With DD-RSH-CAM with spin-orbit coupling, we obtain for rhombohedral Sr3HgHf2Zr2O12 (R-3) a calculated band gap E_g of 4.5 eV.

With HSE, we obtain for Ag2MgSiTe4 (Pnma) a calculated lowest direct bandgap of 1.34 eV.

Measurements on PdS2 (Pbca) find a formation enthalpy of -78 kJ/mol (give or take 0.044, at 298 K). With r²SCAN+rVV10, we obtain for rhombohedral palladium disulfide (PdS2) (R-3m) an enthalpy of formation of -0.2 eV per atom.

With r²SCAN, we obtain for tetragonal Al10Si21As9 (P-4m2) a net spin moment of 0.0 Bohr magnetons per atom.

Calculations on monoclinic ordered CdSb0.5As1.5 (C2) with HSE yield a calculated band gap E_g of 0.8 eV.

Calculations on monoclinic Ba4Ca2LaAgHf8O24 (Pm) (temperature: 300) with HSE yield a phonon thermal conductivity in the direction of highest conductivity at room temperature from HSE06 Boltzmann transport calculations of 1.94 W/(m·K), an orientation-averaged phonon thermal conductivity at room temperature excluding phonon-isotope scattering (BTE with the HSE06 hybrid functional) of 1.75 W/(m·K), a relative contribution of four-phonon processes to the scattering of heat-carrying modes at room temperature, from the Boltzmann transport equation with HSE06 of 16.9 %, a MFP below which phonons contribute 50% of κ_lat at room temperature (HSE06, BTE) of 4.3 nm, a κ_ph(300 K) along a from HSE06 Boltzmann transport calculations of 1.79 W/(m·K) and a lattice contribution to the thermal conductivity along b at room temperature (Boltzmann transport, HSE06 hybrid functional) of 1.53 W/(m·K).

With HSE, we obtain for tetragonal ordered Ge0.5Si0.5C (P-4m2) a calculated lowest direct bandgap of 2.64 eV and a calculated E_g (with SOC) of 2.27 eV.

Calculations on CuCd2AlTe4 (I-42m) with HSE yield a calculated band gap E_g of 1.8 eV.

With r²SCAN, we obtain for rhombohedral LuBiCl6 (R3) an enthalpy of formation of -1.9 eV per atom.

As measured, CaSi2O5 (P-1) has a formation enthalpy of -2483 kJ/mol (by high-temperature oxide melt calorimetry). With r²SCAN, we obtain for titanite-type CaSi2O5 (C2/c) an enthalpy of formation of -3.1 eV per atom.

With r²SCAN, we obtain for tetragonal PtSe (P42/m) (remark: with spin-orbit coupling) an energy above the lowest-energy combination of other phases of 34 meV atom⁻¹.

Calculations on trigonal Ba3SrNb2O9 (P321) (temperature: 600) with Boltzmann equation in PET-MAD, on a structure that the potential relaxed and DFT didn't yield a mode-averaged relative phonon linewidth ⟨Γ/ω⟩ (MLFF + BTE, 600 K) of 9.24 %.

Calculations on monoclinic ordered Hf0.5Zr0.5Br4 (C2) with r²SCAN+rVV10 yield a net spin moment of 0.0 Bohr magnetons per atom.

Calculations on the (11-20) face of trigonal MgTiAs2O6 (P3m1) with r²SCAN yield a specific surface energy of 0.5 J m-2.

With r²SCAN+U, we obtain for delafossite CuRhO2 (R-3m) (temperature: 300) a r²SCAN+U Boltzmann transport lattice thermal conductivity κ_lat along [001] at room temperature of 64.94 W/(m·K).

Calculations on hexagonal Zr2Mo3Al (P63/mmc) with r²SCAN yield a K_0 of 173 GPa.

With r²SCAN, we obtain for quaternary Heusler TiFeCoAl (temperature: 300, carriers: electrons, doping: 19) a ratio of the maximum n-type power factor along the best axis to the worst-axis power factor at the same carrier concentration (AMSET, 300 K) of 1.0, a peak dimensionless figure of merit for electron carriers at room temperature with an assumed phonon thermal conductivity κ_ph of 2.23, an electron deformation potential of 1.5 eV, an ion-clamped dielectric constant passed to AMSET of 35.6, a static relative permittivity supplied to AMSET of 53.0 and an effective phonon energy for polar optical scattering of 45 meV.

With r²SCAN, we obtain for monoclinic tungsten dioxide (P21/c) a net spin moment of 0.0 Bohr magnetons per atom.

Calculations on monoclinic SiP6SeCl2 (P21/c) with HSE yield a calculated band gap E_g of 0.9 eV.

With r²SCAN, we obtain for PbGe2O6 (P321) a ρ_calc of 7.77 g/cm³, an energy above the lowest-energy combination of other phases of 27 meV atom⁻¹ and an E_coh of 4.59 eV per atom.

Calculations on orthorhombic LiIn2Al3S8 (Imm2) (bands: hse06, direction: fastest, kelvin: 300, field: 100, length: 50) with ensemble Monte Carlo (on r²SCAN's valleys corrected by HSE06) yield an electron drift mobility in the field direction from Monte Carlo simulation of 200 cm2/V·s.

Calculations on cubic Pd3Cu12Si4 (I-43d) with r²SCAN yield a spin polarization P of the electric current (P < 0 for minority spin) of 0.00 %, a minimum plasma energy ħω_p over all directions of 2.50 eV, a largest principal value of the plasma frequency tensor of 2.50 eV, a resistivity × mean free path (ρλ) of 27.0 10⁻¹⁶ Ω m², a resistivity × electron MFP, best axis of 27.0 10⁻¹⁶ Ω m² and a ρλ along the worst axis of 27.0 10⁻¹⁶ Ω m².

With r²SCAN, we obtain for orthorhombic magnesium ditelluride (MgTe2) (Pnnm) a ρ_calc of 5.07 g/cm³, an energy above the lowest-energy combination of other phases of 40 meV atom⁻¹ and an E_coh of 2.76 eV per atom.

With Boltzmann equation in PET-MAD, on a structure that the potential relaxed and DFT didn't, we obtain for monoclinic ZrSnO4 (P2/c) (temperature: 300, grain: 20) a direction-averaged κ_L for 20 nm grains at room temperature from the phonon BTE with an MLIP of 5.02 W/(m·K).